Simulation summary

cubic strontium disilicide
functional: r²SCAN
formation energy: -0.42 eV per atom
experiment: SrSi2 (I41/amd): formation enthalpy -120.9 kJ/mol (298 K, Knudsen effusion mass spectrometry and weight loss)

2H-copper indium oxide, (11-20) slab, film thickness 6.7 Å
functional: r²SCAN+rVV10
ionization potential: 4.66 eV

La2CdSnO6 [P21/c]
functional: PBEsol
lowest optical phonon at the zone centre (negative if imaginary): 23.47 cm⁻¹

Ni2MnGa [I4/mmm]
functional: r²SCAN
density of states within about 0.2 eV of the Fermi level: 0.377 states/eV per atom
mean Fermi velocity: 6.272 10⁵ m/s
spin polarisation near the Fermi level: 1.61 %
largest spin moment on one atom: 3.587 μB
experiment: Ni2MnGa (tetragonal martensite): ordered moment 2.83 μB (for Mn, extrapolated to 0 K by fit, polarised neutron scattering)

tetragonal lead(II) titanate [P4mm, no. 99], gallium substituting for lead (Ga(Pb)), on 1 of 6 sublattice sites
functional: PBEsol
lattice constant a: 3.836 Å
lattice constant c: 4.350 Å
mean distance from the doped site to its 8 nearest neighbours: 2.551 Å
change in volume per atom: 1.654 %

rhombohedral HgZnS2 [R3m, no. 160]
functional: r²SCAN
mean electron effective mass: 0.10 electron masses

Si2COS [Cc]
functional: LDA
remark: doubtful
mean electron effective mass: 0.62 electron masses

tetragonal Sr2HfZrO6 [I4/m, no. 87]
functional: revPBE
formation energy: -3.14 eV per atom